At the HSE06 hybrid DFT level, Sr<sub>2</sub>HfZrO<sub>6</sub> (space group Fm-3m) shows a calculated band gap of 5.1 eV. At the HSE06 hybrid DFT level, Sr2ZrTiO6 (space group I4/m) shows a calculated band gap of 4.1 eV. According to WC, a nanosheet of NbSnTe<sub>4</sub> has a calculated band gap of 0.0 eV. At the PBE+D3 level, CsLuS2O8 (space group C2/m) (+1.5% biaxial strain in the (100) plane, other dimensions held) shows a calculated band gap of 5.5 eV. According to rev-vdW-DF2, Mn<sub>3</sub>Co<sub>3</sub>AsSbP (space group P-6) has a calculated band gap of 0.0 eV. According to B3LYP, anatase titania (space group I4<sub>1</sub>/amd) ((100) biaxial strain, ε = +0.8%) has a calculated band gap of 3.8 eV. Experiment gives unstrained TiO2 (anatase, I41/amd) a band gap of 3.14 eV (powder, single-beam photoacoustic spectroscopy). At the DFT-LDA level, InGa<sub>2</sub>ScN<sub>4</sub> (space group P3m1) shows a calculated band gap of 1.1 eV. At the HSE06@PBE level, Ca<sub>3</sub>SiSe (space group Imma) ((001) biaxial strain, ε = -2%) shows a calculated band gap of 0.9 eV. At the HSE06 hybrid DFT level, Na<sub>6</sub>GeWO<sub>8</sub> (space group P2) (same cell size and shape as Na<sub>6</sub>SnWO<sub>8</sub>) shows a calculated band gap of 4.6 eV. At the DFT (PBE) level, Hg2ZnTe3 (space group C2) shows a calculated band gap of 0.6 eV. According to WC, ordered Hg<sub>0.5</sub>Zn<sub>0.5</sub>S (space group P3m1) (remark: doubtful: the gap is so narrow that the bands may be crossed or inverted) has a calculated band gap of 0.0 eV. At the vdW-DF-cx level, rhombohedral RbGeI3 (space group R3m) (-3% biaxial strain in the (10-10) plane) (remark: doubtful: the k-mesh, or the interpolation on it, may be too coarse) shows a calculated band gap of 0.5 eV. According to DFT (PBEsol), Ge2Sn (space group P3m1) has a calculated band gap of 0.0 eV. According to DFT (PBE), ordered Hf<sub>0.5</sub>Ti<sub>0.5</sub>N (space group P4/mmm) (under +2.4% shear between [100] and [001]) has a calculated band gap of 0.0 eV. At the HSE06 hybrid DFT level, h-magnesia shows a calculated band gap of 4.9 eV. As measured, MgO (rock-salt, Fm-3m) has a band gap of 7.8 eV (approximate). At the DFT (PBEsol) level, Pb2ZrTiO6 (space group P4mm) shows a calculated band gap of 2.4 eV.